Calculated properties

revTPSS predicts that cubic LaScO3 (remark: doubtful: it includes the strain energy of another functional's geometry) has a relative total energy (P3m1 phase taken as zero) of -24.69 meV/atom.
DFT (r2SCAN) predicts that Li3CoB3O7 in P-1, #2 has a highest spin moment of any atom of 2.690 Bohr magnetons.
DFT (LDA) predicts that body-centered tetragonal In has a V/N of 25 Å^3/atom. As measured, In (I4/mmm) has a volume of 26.14 Å³/atom (diffraction).
DFT (PBE) gives MoGeSi in I4mm, #107 (under biaxial strain of +2% in the (001) plane) a strain energy Es of 14.22 meV/atom and a mean biaxial stress (tension positive) of 7.631 GPa.
rev-vdW-DF2 predicts that SnGeO4 in Pnc2, #30 has a calculated energy band gap of 1.3 eV.
PET-OMat-S (machine-learned potential) gives CdMg4SSe4 in Imm2, #44 (remark: without LO-TO splitting) a maximum zone-center phonon frequency (no LO-TO splitting) of 337 1/cm.
PBE0@PBE predicts that HfO2 in P42/nmc has a calculated energy band gap of 7.2 eV. In the lab, HfO2 (phase not stated) shows a band gap of 5.8 eV.
PBE+D3 gives Sb2TeSe in P3m1, #156 (remark: doubtful: the gap is so narrow that the bands may be crossed or inverted) a calculated smallest direct gap of 0.053 eV.
PET-OMat-S (machine-learned potential) gives InAlN2 in P3m1, #156 (+2.25% [1-100] uniaxial strain) a V/N of 13 Å^3/atom.
WC predicts that Ni2PCl in P-4m2, #115 has a wavenumber of the lowest-lying optical phonon at the Brillouin zone centre (negative if imaginary) of 102.4 1/cm.
PBE+D3(BJ) predicts that MoReS2Te2 in P3m1, #156 ((0001) plane strained biaxially by -4.5%, remaining dimensions unchanged) (remark: doubtful) has a strain energy Es of 55.27 meV/atom.
DFT (PBEsol) gives Cd2SnO4 in Fd-3m, #227 (remark: doubtful: it includes the strain energy of another functional's geometry) a ΔHf of -1.3 eV per atom.